Cr2NbHf2C5 (R3m), ferromagnetically ordered / PBE / lattice parameter a: 3.167 Å / unit-cell edge length c: 36.97 Å / crystal density: 9.527 g/cm3 / mean NN distance: 2.182 Å
carbon (C), ultrathin sheet / SCC-DFTB+LJ (tight binding) / lowest zone-centre optic mode frequency (negative when imaginary): 785.3 cm-1
marcasite ferrous disulfide (Pnnm), biaxially strained by +2% in the (001) plane / PBEsol / average electron effective mass: 1.48 m_0
TiHfMn2O6 (R3) / HSE06 / theoretical minimum direct band gap: 3.483 eV / largest local spin magnetic moment μ_spin: 4.549 μ_B
α-pentatantalum trisilicide (I4/mcm), biaxially strained by -1% in the (110) plane / r2SCAN / mean atomic volume: 15.6 Å³ per atom; vs measured: unstrained Ta5Si3 (I4/mcm): volume 15.44 Å³/atom (diffraction)
Ti3AgSe6 (P-3m1) / r²SCAN+rVV10 / N(E) within ~0.2 eV of EF: 0.423 states/eV per atom
Hf4Se3S5 (Cm) / PBE+D3(BJ) / ΔHf: -1.56 eV per atom
alpha-SnS (Pnma) / rev-vdW-DF2 / lattice parameter a: 11.35 Å / lattice constant b: 4.026 Å / unit-cell edge length c: 4.309 Å / crystal density: 5.084 g/cm3 / mean NN distance: 2.647 Å; vs measured: a = 11.32, b = 4.05, c = 4.242 Å (diffraction, on the paper's own axes), density 5.2 g/cm³ (orthorhombic)